DFT results

- BeZn3Se4 (P-43m): r²SCAN0 theoretical largest energy gap near the Fermi level 4.021 eV, theoretical HOMO-LUMO gap 4.021 eV
- MgCu2P2O8 (P1): B3LYP (remark: doubtful) theoretical largest energy gap near the Fermi level 3.523 eV
- Cs2NaVF6 (R-3m), neutral Cs vacancy (site 1 of 2), 40-atom cell: r2SCAN (remark: doubtful: the cell isn't fully relaxed) theoretical largest energy gap near the Fermi level 3.281 eV, theoretical HOMO-LUMO gap 0.000 eV
- Al3CuAs2Se2 (No. 115), Sb_As, substituted fraction x = 1/8: GW (G0W0@r²SCAN) theoretical largest energy gap near the Fermi level 1.444 eV, theoretical HOMO-LUMO gap 1.444 eV
- LaF3 (No. 165): HSE06 theoretical largest energy gap near the Fermi level 9.793 eV, theoretical HOMO-LUMO gap 9.793 eV [expt.: optical gap 10.1 eV (295 K, synchrotron VUV absorption edge)]
- Be2SSe (No. 115), P_S, substituted fraction x = 1/16: HSE12 theoretical largest energy gap near the Fermi level 2.252 eV, theoretical HOMO-LUMO gap 1.076 eV, net μ_spin per cell 1 μ_B, maximum local spin moment 0.267 μ_B
- Y2SSe2 (No. 63), Sb_S, substituted fraction x = 1/6: HSE06 theoretical largest energy gap near the Fermi level 0.679 eV, theoretical HOMO-LUMO gap 0.000 eV
- chalcopyrite GaAgSe2 (No. 122): DD-RSH-CAM theoretical largest energy gap near the Fermi level 1.744 eV, theoretical HOMO-LUMO gap 1.744 eV [expt.: band gap 1.83 eV]